DFT results

Within SevenNet-l3i5 (machine-learned potential), FeMnNi9Pt [P4mm, tetragonal] is found to have a c44 of 106.7 GPa, a Poisson's ratio (Hill) of 0.328, an isotropic aggregate V_P of 5.460 km/s, a v_t (polycrystal) of 2.764 km/s and a θ_D from elastic constants of 410.4 K. GaNiO3 [P63/mmc, hexagonal] was studied in MACE-MPA-0 (machine-learned potential), where its c44 equals 45.45 GPa, its Poisson's ratio (Hill) equals 0.384, its isotropic aggregate V_P equals 6.259 km/s, its v_t (polycrystal) equals 2.713 km/s and its θ_D from elastic constants equals 416.4 K. Within LDA, BiNbO6Pb2 [P-1, triclinic] (on the lattice of Ba2BiNbO6) is found to have a calculated min. direct gap of 1.778 eV. Within AM05, Rb2SBr4 [I4/mmm] is found to have a c33 of 15.68 GPa, a c44 of 4.20 GPa, a Poisson's ratio (Hill) of 0.254, an isotropic aggregate V_P of 2.098 km/s, a v_t (polycrystal) of 1.204 km/s and a θ_D from elastic constants of 117.2 K. Within MACE-MPA-0+D3(BJ) (machine-learned potential), In6As5Sb [P3m1] is found to have an enthalpy of formation of -0.1 eV/atom. BMn2 [I4/mcm, tetragonal] was studied in PET-OMAD-S (machine-learned potential), where its mean atomic volume equals 8 Å³ per atom. In the lab, BMn2 (I4/mcm) shows a volume of 9.29 Å³/atom (diffraction). Within BEEF-vdW, Fe6InGaB [P-6] (no spin) is found to have a density of states within about 0.2 eV of the Fermi energy of 2.130 states/eV per atom and a ΔE relative to the FM-initialized calculation of 475.0 meV per Fe atom. Within PBEsol, RuCo4 [I4/m] (remark: doubtful) is found to have a net spin moment of 0.7 μB per atom. GeSiO4 [P-421m] (+0.8% biaxial strain in the (001) plane) was studied in rigid-ion Morse (force field), where its mean atomic volume equals 9 Å³ per atom. AgNCO [Cm] was studied in r2SCAN (remark: doubtful: it includes the strain energy of another functional's geometry), where its energy difference ΔE with respect to the Cmcm ordered configuration equals 30.37 meV atom⁻¹. Within r2SCAN, AuCu3 [Pmm2, orthorhombic] is found to have a density of states within about 0.2 eV of the Fermi energy of 0.314 states/eV per atom, a G_H of 42.00 GPa, a Young's modulus E in the Hill approximation of 115.7 GPa, a Poisson's ratio (Hill) of 0.377, an isotropic aggregate V_P of 4.179 km/s and a v_t (polycrystal) of 1.857 km/s. Measurements on AuCu3 (fcc, Fm-3m) find a Young's modulus of 114.74 GPa (polycrystal). Within r2SCAN, CuRhSn3 [I4mm, tetragonal] (on the lattice of RhCuAl3) is found to have a density of states within about 0.2 eV of the Fermi energy of 0.458 states/eV per atom. Within r2SCAN, Mn2SiV [P4/mmm, tetragonal] (+1.5% biaxial strain in the (001) plane) (remark: doubtful) is found to have a density of states within about 0.2 eV of the Fermi energy of 0.553 states/eV per atom, an average v_F of 3.624 10⁵ m/s, a spin polarization near E_F of -26.17 % and a maximum site-projected spin moment of 2.582 μB. Pb5S2Se3SnTe [Cm, monoclinic] was studied in PBEsol (remark: doubtful: the gap is so narrow that the bands may be inverted), where its m_e* equals 0.30 m0. AgNi3Ti8 [P4/mmm, tetragonal] was studied in PBEsol, where its c33 equals 176.3 GPa, its c44 equals 84.24 GPa, its Poisson's ratio (Hill) equals 0.315, its isotropic aggregate V_P equals 6.038 km/s, its v_t (polycrystal) equals 3.140 km/s and its θ_D from elastic constants equals 426.5 K. Within PBEsol, HfP4Zr3 [P-3m1, trigonal] (+2.25% shear strain between [11-20] and [1-100]) is found to have a calculated band gap E_g of 0.0 eV. LuNa2ScTe4 [P2/m, monoclinic] was studied in PET-OMat-S (machine-learned potential), where its G_H equals 18.04 GPa, its Young's modulus E in the Hill approximation equals 45.41 GPa, its Poisson's ratio (Hill) equals 0.259, its isotropic aggregate V_P equals 3.229 km/s, its v_t (polycrystal) equals 1.843 km/s and its θ_D from elastic constants equals 195.5 K. BiCa2HfO6 [C2/m, monoclinic] was studied in r2SCAN, where its density of states within about 0.2 eV of the Fermi energy equals 0.288 states/eV per atom. Within PET-OMat-S (machine-learned potential), PZr4 [Pm-3m, cubic] is found to have an isotropic aggregate V_P of 5.313 km/s, a v_t (polycrystal) of 2.748 km/s and a θ_D from elastic constants of 318.7 K. AlAsIn3P3 [Cm, monoclinic] (+2.4% biaxial strain in the (010) plane, other dimensions held) was studied in HSE06@PBE, where its calculated min. direct gap equals 1.162 eV. Au5Ta [P4/mmm, tetragonal] (+0.75% uniaxial strain along [100]) was studied in LDA, where its mean atomic volume equals 17 Å³ per atom. Sr2HfSnS6 [P4mm] was studied in r2SCAN, where its enthalpy of formation equals -1.5 eV/atom. MnP2W [P63/mmc, hexagonal] was studied in LDA, where its Poisson's ratio (Hill) equals 0.243, its isotropic aggregate V_P equals 6.572 km/s, its v_t (polycrystal) equals 3.827 km/s and its θ_D from elastic constants equals 539.6 K. N [C2/c, monoclinic] (at 6 GPa) was studied in LDA, where its m_e* equals 1.45 m0.